[PET-OMAD-S (machine-learned potential)] Al2In3P4As [Imm2]: bulk modulus B = 69 GPa
[GAM] ScPdCoIn [F-43m]: bulk modulus B = 101 GPa
[DFT-PBEsol] MgZnSe2 [R3m]: bulk modulus B = 55 GPa
[DFT-PBEsol] In5AlCa [P4/mmm]: bulk modulus B = 45 GPa
[DFT-r2SCAN] Sn5SSe2Te2 [R3m]: bulk modulus B = 31 GPa
[HSE06+D3(BJ)] BiInS3 [Cmc21]: bulk modulus B = 40 GPa
[PET-OMAD-S (machine-learned potential)] wolframite TaInO4 [P2/c]: bulk modulus B = 175 GPa [measured: bulk modulus = 179 GPa (powder, X-ray diffraction under pressure)]
[DFT-PBEsol] Fe2CuAgO4 [P-6m2]: bulk modulus B = 170 GPa
[DFT-PBEsol] PdHfGe [Pnma]: bulk modulus B = 175 GPa
[SevenNet-l3i5 (machine-learned potential)] Zn2Si2P3Sb [C2]: bulk modulus B = 67 GPa
[PET-OMAD-S (machine-learned potential)] HfLa2MgO6 [R-3]: bulk modulus B = 114 GPa
[vdW-DF2] Sr2AsCl [R-3m]: bulk modulus B = 29 GPa
[PET-OMAD-S (machine-learned potential)] V4Au [I4/m]: bulk modulus B = 187 GPa
[PET-MAD-S 1.6 (machine-learned potential)] InSc2Y3N6 [P2/m]: bulk modulus B = 164 GPa
[DFT-PBEsol] Rb2TeBr4I2 [I4/m]: bulk modulus B = 11 GPa
[rVV10] CrCuCoS4 [P222]: bulk modulus B = 32 GPa